Formula, Space group, System, lab value, Functional, Remark, Result
TiV3O8, "C2/m, No. 12", +0.75% shear strain between [100] and [010], -, HSE03, -, largest spin moment on one atom 0.822 μB
MnCoAs, "P4/nmm, No. 129", +2% biaxial strain in the (001) plane, -, AM05, -, largest spin moment on one atom 3.069 μB
CdMnSe2, Pm, "+3% biaxial strain in the (100) plane, other dimensions held", -, GGA-PBEsol, -, "largest spin moment on one atom 4.106 μB; energy relative to the unstrained cell 16.15 meV/atom; mean in-plane stress, positive in tension 3.275 GPa"
GdPdAl3, "Cmmm, No. 65", -, -, PBE+U, -, largest spin moment on one atom 6.950 μB
MgFeCo4O8, "I-4m2, No. 119", -, -, r²SCAN, -, largest spin moment on one atom 3.630 μB
NiWO4, "P2/c, No. 13", spins alternating (001) planes, "NiWO4 (P2/c): ordered moment 2.25 μB (single crystal, for Ni, single-crystal neutron diffraction)", GGA-PBE, -, largest spin moment on one atom 1.508 μB; energy relative to the ferromagnetic start -11.98 meV per Ni atom
MgCoCrO4, "Pnma, No. 62", -, -, PBE+U, -, largest spin moment on one atom 2.930 μB
NaSnVO4, "Pmc21, No. 26", -, -, PBE+U, -, largest spin moment on one atom 1.880 μB
Fe3Pt2Ni5, "C2/m, No. 12", +3% biaxial strain in the (001) plane, -, GGA-PBE, -, "largest spin moment on one atom 2.880 μB; mean in-plane stress, positive in tension 5.379 GPa"
BaSrFeBiO6, F-43m, -, -, r²SCAN, -, largest spin moment on one atom 2.878 μB
VCuCl2F, C2/m, at 3 GPa, -, GGA-PBEsol, doubtful: it relaxed to a cell whose proportions differ from the given one's by over 8%, largest spin moment on one atom 2.288 μB
GdAgCl4, "Pbcn, No. 60", -, -, PBE+U, -, largest spin moment on one atom 6.850 μB